1. wurtzite AlAs (space group P63mc), +2% uniaxial strain along [0001], other dimensions held: PBEsol (remark: without LO-TO splitting) highest phonon wavenumber at q = 0 (without LO–TO splitting) 346 cm-1 [observed: unstrained AlAs (zinc blende, F-43m): highest zone-centre phonon 363 cm⁻¹ (Raman)]
2. CuPtAgAl (space group F-43m, no. 216): PET-OMat-S (machine-learned potential) (remark: without LO-TO splitting) highest phonon wavenumber at q = 0 (without LO–TO splitting) 211 cm-1
3. ScMnC2 (space group P4/nmm, no. 129): PBEsol (remark: without LO-TO splitting) highest phonon wavenumber at q = 0 (without LO–TO splitting) 1171 cm-1
4. Li2ZnGeS2Se2 (space group Fmm2, no. 42): SevenNet-l3i5 (machine-learned potential) (remark: without LO-TO splitting) highest phonon wavenumber at q = 0 (without LO–TO splitting) 376 cm-1
5. PbCdSe2 (space group I-42d, no. 122): PET-MAD-S 1.6 (machine-learned potential) (remark: without LO-TO splitting) highest phonon wavenumber at q = 0 (without LO–TO splitting) 167 cm-1
6. C6H3F3 (space group C2/c, no. 15), at 1.5 GPa: r2SCAN+D3(BJ) (remark: without LO-TO splitting) highest phonon wavenumber at q = 0 (without LO–TO splitting) 3263 cm-1
7. ScCuF6 (space group R-3m): r2SCAN (remark: without LO-TO splitting) highest phonon wavenumber at q = 0 (without LO–TO splitting) 624 cm-1
8. Sr2MgAl7 (space group P-4m2): MACE-MPA-0 (machine-learned potential) (remark: without LO-TO splitting) highest phonon wavenumber at q = 0 (without LO–TO splitting) 324 cm-1
9. Na2MnS2 (space group Ibam, no. 72): r2SCAN (remark: not the ground state; without LO-TO splitting) highest phonon wavenumber at q = 0 (without LO–TO splitting) 330 cm-1
10. CaHgPH (space group R-3m, no. 166): PBEsol (remark: without LO-TO splitting) highest phonon wavenumber at q = 0 (without LO–TO splitting) 1185 cm-1
11. LiTiIrSn (space group F-43m): BLYP (remark: without LO-TO splitting) highest phonon wavenumber at q = 0 (without LO–TO splitting) 386 cm-1
12. LiBaH3 (space group Pm-3m): PBEsol (remark: without LO-TO splitting) highest phonon wavenumber at q = 0 (without LO–TO splitting) 916 cm-1